We ran r2SCAN on In$_{2}$NAs in #160 (uniaxial strain ∥ [0001]: +1%) and found that its density of states within about 0.2 eV of the Fermi energy is 0.134 states/eV per atom, its energy relative to the unstrained structure is 0.849 meV per atom and its uniaxial stress σ (positive in tension) is 1.295 GPa. When PdNi$_{3}$Ge$_{4}$ in #6 is calculated with PBEsol, the density of states within about 0.2 eV of the Fermi energy is 0.288 states/eV per atom. When Hf3ZrCN3 in Pm is calculated with rev-vdW-DF2, the density of states within about 0.2 eV of the Fermi energy is 0.263 states/eV per atom. When T′-phase La$_{2}$CuO$_{4}$ (2 GPa) is calculated with revPBE (remark: doubtful), the density of states within about 0.2 eV of the Fermi energy is 0.153 states/eV per atom. We ran PBE on Hf$_{3}$Ti$_{2}$N$_{5}$ in #12 (ε$_{biax}$ = +0.75% in the (100) plane) and found that its density of states within about 0.2 eV of the Fermi energy is 0.397 states/eV per atom, its energy relative to the unstrained structure is 1.802 meV per atom and its ⟨σ$_{∥}$⟩ (tension positive) is 3.461 GPa. We ran rev-vdW-DF2 on ZrNbN$_{2}$ in #123 and found that its density of states within about 0.2 eV of the Fermi energy is 0.452 states/eV per atom and its average v$_{F}$ is 8.292 10⁵ m/s. We ran PBEsol on LiSc in #123 and found that its density of states within about 0.2 eV of the Fermi energy is 1.301 states/eV per atom and its relative energy vs. the P4/nmm ordering with 17% heteroatomic pairs is 67.14 meV per atom. We ran LDA on MgCuPCl in #25 and found that its density of states within about 0.2 eV of the Fermi energy is 0.243 states/eV per atom and its average v$_{F}$ is 4.943 10⁵ m/s. When TiPdSi$_{2}$ in #11 (ε$_{biax}$ = -1.2% in the (100) plane) is calculated with TPSS, the density of states within about 0.2 eV of the Fermi energy is 0.324 states/eV per atom. We ran LAK on Mo$_{2}$Ru$_{2}$CP$_{3}$ in #156 (ε$_{biax}$ = +2.25% in the (0001) plane) and found that its density of states within about 0.2 eV of the Fermi energy is 0.555 states/eV per atom. When omega-Ti (3 GPa) is calculated with PBE, the density of states within about 0.2 eV of the Fermi energy is 0.968 states/eV per atom, the directionally averaged bare plasma frequency is 3.162 eV, the unscreened plasma energy in the basal plane is 3.136 eV, the c-axis unscreened plasma energy is 3.212 eV, the orientation-averaged ρλ product is 14.37 10⁻¹⁶ Ω m² and the in-plane ρλ product is 13.83 10⁻¹⁶ Ω m². In experiments on Ti (P63/mmc) at ambient pressure, the plasma energy is 2.52 eV (Drude fit by eye to infrared optical constants). When Zn2AsF in R3m is calculated with PBEsol, the density of states within about 0.2 eV of the Fermi energy is 0.044 states/eV per atom. When rock-salt TiN in #225 (under +1.5% shear between [001] and [110]) is calculated with LDA (VWN), the density of states within about 0.2 eV of the Fermi energy is 0.423 states/eV per atom and the average v$_{F}$ is 6.997 10⁵ m/s. When RbHg$_{4}$As$_{3}$ in #123 is calculated with PBE+D3(BJ), the density of states within about 0.2 eV of the Fermi energy is 0.374 states/eV per atom. When AuIn2Sb2 in P-1 is calculated with PBEsol, the density of states within about 0.2 eV of the Fermi energy is 0.394 states/eV per atom. When C49 TiSi$_{2}$ (uniaxial strain ∥ [010]: +2%) is calculated with revPBE, the density of states within about 0.2 eV of the Fermi energy is 0.270 states/eV per atom. When Bi$_{7}$As$_{3}$ in #8 is calculated with LDA (remark: doubtful), the density of states within about 0.2 eV of the Fermi energy is 0.144 states/eV per atom. When VTaSi2 in Immm is calculated with PBEsol, the density of states within about 0.2 eV of the Fermi energy is 0.582 states/eV per atom and the average v$_{F}$ is 5.492 10⁵ m/s. We ran r2SCAN on CoTi in #221 and found that its density of states within about 0.2 eV of the Fermi energy is 0.618 states/eV per atom, its average v$_{F}$ is 4.267 10⁵ m/s, its spin polarization ratio near the Fermi energy is 66.21 % and its largest single-site spin moment (m$_{max}$) is 1.286 Bohr magnetons. We ran PBE on Hf$_{3}$C$_{2}$ in #194 (8 GPa) and found that its density of states within about 0.2 eV of the Fermi energy is 0.221 states/eV per atom. We ran PBE on TaCuCo2 in P4/mmm and found that its density of states within about 0.2 eV of the Fermi energy is 0.166 states/eV per atom and its average v$_{F}$ is 4.191 10⁵ m/s. When CoRuGeSi in #99 is calculated with PBE, the density of states within about 0.2 eV of the Fermi energy is 0.724 states/eV per atom and the average v$_{F}$ is 2.343 10⁵ m/s. We ran rev-vdW-DF2 on InBSb2 in Pmma and found that its density of states within about 0.2 eV of the Fermi energy is 0.317 states/eV per atom. When TiNbO$_{4}$ in #65 is calculated with PBE, the density of states within about 0.2 eV of the Fermi energy is 0.562 states/eV per atom. When TaNb$_{3}$Se$_{6}$ in #6 (ε$_{biax}$ = +1% in the (001) plane) is calculated with GFN1-xTB (tight binding), the density of states within about 0.2 eV of the Fermi energy is 0.861 states/eV per atom, the energy relative to the unstrained structure is 1.261 meV per atom and the ⟨σ$_{∥}$⟩ (tension positive) is 0.835 GPa. We ran LDA on Sr$_{2}$In$_{2}$AlPb in #156 (uniaxial strain ∥ [1$\bar{1}$00]: +1.2%) and found that its density of states within about 0.2 eV of the Fermi energy is 0.460 states/eV per atom, its energy relative to the unstrained structure is 0.673 meV per atom and its uniaxial stress σ (positive in tension) is 0.534 GPa. When PdCoSn$_{2}$ in #58 is calculated with PBEsol, the density of states within about 0.2 eV of the Fermi energy is 0.551 states/eV per atom. We ran SCAN on MnFeCo$_{3}$Ni$_{3}$ in #115 and found that its density of states within about 0.2 eV of the Fermi energy is 0.684 states/eV per atom, its spin polarization ratio near the Fermi energy is -57.13 % and its largest single-site spin moment (m$_{max}$) is 3.433 Bohr magnetons. We ran rSCAN on Li$_{2}$NbSe$_{2}$ in #115 (ε$_{biax}$ = +2.4% in the (001) plane) and found that its density of states within about 0.2 eV of the Fermi energy is 0.775 states/eV per atom, its energy relative to the unstrained structure is 4.885 meV per atom and its ⟨σ$_{∥}$⟩ (tension positive) is 1.501 GPa. When simple cubic Sb is calculated with PBEsol, the density of states within about 0.2 eV of the Fermi energy is 0.481 states/eV per atom and the average v$_{F}$ is 16.16 10⁵ m/s. We ran WC on V$_{2}$PAsS$_{6}$ in #8 and found that its density of states within about 0.2 eV of the Fermi energy is 0.514 states/eV per atom, its spin polarization ratio near the Fermi energy is 99.84 % and its largest single-site spin moment (m$_{max}$) is 1.958 Bohr magnetons. When CeAgSn in #186 is calculated with r2SCAN (remark: doubtful), the density of states within about 0.2 eV of the Fermi energy is 1.510 states/eV per atom and the spin polarization ratio near the Fermi energy is 92.99 %.